Experiment gives unstrained K1 O3 Ta1 (Pm-3m) a highest zone-centre phonon of 543 cm⁻¹ (powder, 300 K, infrared reflectivity). At the DFT-r2SCAN level, cubic K1 O3 Ta1 [Pm-3m] (-2% uniaxial deformation along [111]) (remark: without LO-TO splitting) shows a highest Γ-point phonon frequency of 550 cm⁻¹.
At the DFT-HSE06 level, cubic Fr2 I6 In1 Tl1 [Fm-3m] (remark: without LO-TO splitting) shows a highest Γ-point phonon frequency of 126 cm⁻¹.
According to WC, cubic Li1 Nb1 Rh1 Tl1 [F-43m] has a theoretical direct band gap of 0.972 eV.
At the MS0 level, cubic Au1 Ca2 Sb1 [Fm-3m] shows a volume per atom of 26.4 Å^3/atom.
According to r²SCAN+rVV10, Ni2Sn3 [P-3m1] has a volume per atom of 18.6 Å^3/atom.
According to DFT-PBEsol, orthorhombic Hf1 O3 Sr1 [Cmcm] (biaxially strained by +3% in the (010) plane) (remark: without LO-TO splitting) has a highest Γ-point phonon frequency of 786 cm⁻¹.
At the PBEsol+SOC level, monoclinic Mn1 Na2 Sc1 Se4 [P2/m] shows a net spin moment of 0.50 μB per atom.
At the r²SCAN+D3(BJ) level, cubic C1 S2 [Pa-3] shows a theoretical band-gap energy of 3.42 eV.
As measured, Mg0.5Zn0.5O (alloy, P63mc) has a band gap of 4.5 eV (film). According to DFT-HSE06, orthorhombic ordered Mg0.5Zn0.5O [Pmmn] has a theoretical direct band gap of 4.754 eV.
At the r²SCAN+SOC level, cubic Na2 Rh1 [Fm-3m] (under 1 GPa) shows an electronic DOS in a window of about ±0.2 eV centered on the Fermi energy of 1.845 states/eV per atom, a largest local spin magnetic moment μ_spin of 0.772 Bohr magnetons and a largest magnitude of the atomic orbital moment μL of 0.358 Bohr magnetons.
At the DFT-r2SCAN level, rhombohedral Mo1 Pd2 [R-3m] shows a resistivity–mean free path product in the basal plane of 5.339 10⁻¹⁶ Ω m² and a c-axis resistivity scaling figure of merit (ρ0λ) of 10.60 10⁻¹⁶ Ω m².
According to M11-L, rhombohedral Na2 O6 S1 Si1 [R3] has a theoretical band-gap energy of 4.44 eV.
At the DFT-r2SCAN level, La6Al2CO [Fm-3m] shows a transverse sound velocity vt of the polycrystalline aggregate of 2.743 km/s and a Debye temperature from elastic constants of 301.8 K.
According to DFT-PBEsol, KSrBiI6 [P312] (on the lattice of KCaBiI6) has a one-third of the trace of the high-frequency dielectric tensor of 4.220, a long-wavelength index of refraction (isotropic average) of 2.054 and a signed birefringence (nε − nω) of -0.063.
According to TASK, MgPbHg2S4 [I-42m] has an effective mass of electrons of 0.36 m₀.
At the r²SCAN+D3(BJ) level, CsLiS [P-6m2] shows a theoretical band-gap energy of 2.78 eV.
In the lab, Al2O3 (α, R-3c) shows a band gap of 8.8 eV (300 K). At the DD-RSH-CAM level, bixbyite Al2O3 [Ia-3] shows a theoretical direct band gap of 9.530 eV.
According to DFT-r2SCAN, orthorhombic Lu1 Zr3 [Pmm2] has a ħω_p (directional average) of 2.980 eV and an orientationally averaged ρλ figure of merit of 23.23 10⁻¹⁶ Ω m².
According to DFT-PBEsol, tetragonal Cu1 Hf1 P2 [P4/nmm] has an E_form of -0.78 eV atom⁻¹.
At the PET-OMAD-S (machine-learned potential) level, Cd3Zn3S5Se [P3m1] shows a lowest optical phonon frequency at Γ (imaginary shown as negative) of 27.64 cm⁻¹.
At the HSE12+SOC level, α-Bi2SeO5 [Aem2] (+0.8% uniaxial deformation along [001]) shows a theoretical band-gap energy of 4.04 eV.
At the r²SCAN+D3(BJ) level, tetragonal Cl4 Hf1 [I-42m] (at the lattice parameters of TiCl4) (remark: without LO-TO splitting) shows a highest Γ-point phonon frequency of 384 cm⁻¹.
According to HSE06+BSE, AlNbO4 [I-4m2] (+2% biaxial strain in the (001) plane, other dimensions held) has an Eb (lowest direct exciton) of 0.541 eV, a spectral position of the lowest-energy bright exciton of 2.693 eV and a refractive index at λ = 589 nm from the Bethe–Salpeter equation of 2.317.
At the DFT-r2SCAN level, KIn2ClBr2 [I4/mmm] (remark: without LO-TO splitting) shows a highest Γ-point phonon frequency of 137 cm⁻¹.
At the EAM (force field) level, orthorhombic Mo6 Ta2 Ti1 Zr1 [Amm2] (biaxially strained by -0.5% in the (001) plane) shows an E_strained − E_unstrained of 0.984 meV atom⁻¹ and a direction-averaged in-plane stress σip (positive for tension) of -1.904 GPa.
At the DFT (LDA) level, hexagonal ordered Ba0.5Ca0.5As [P-6m2] (+1% uniaxial deformation along [1-100]) shows a lowest optical phonon frequency at Γ (imaginary shown as negative) of 94.62 cm⁻¹.
According to DFT (LDA), CaMgPd2O6 [Amm2] has a volume per atom of 10.2 Å^3/atom.
According to rSCAN, trigonal Al3 Rh1 Ti2 [P3m1] has a volume per atom of 15.8 Å^3/atom.
Experiment gives unstrained LiNbO3 (trigonal, R3c) a band gap of 4.0 eV. At the DFT-HSE06 level, rhombohedral LiNbO3 [R3c] (biaxially strained by -1% in the (0001) plane) shows a theoretical band-gap energy of 5.04 eV.
At the DFT (LDA) level, hexagonal C1 Rh1 Ti2 [P6_3/mmc] (at the lattice parameters of V2RhC) shows a theoretical band-gap energy of 0.00 eV.
According to DFT-r2SCAN, LaMgNi2Ga2 [P-3m1] (at 6 GPa) has a lattice constant a of 4.129 Å, a cell parameter along the c axis of 6.891 Å, a volumetric mass density of 6.855 g/cm3, a mean nearest-neighbour (NN) spacing of 2.567 Å, a distance from gallium to the closest atom in its first coordination shell of 2.425 Å and a d_max from Ga to its first coordination shell of 2.432 Å.
At the DFT-PBEsol level, τ-MnAl (biaxially strained by -0.8% in the (110) plane) shows a lowest optical phonon frequency at Γ (imaginary shown as negative) of 294.8 cm⁻¹.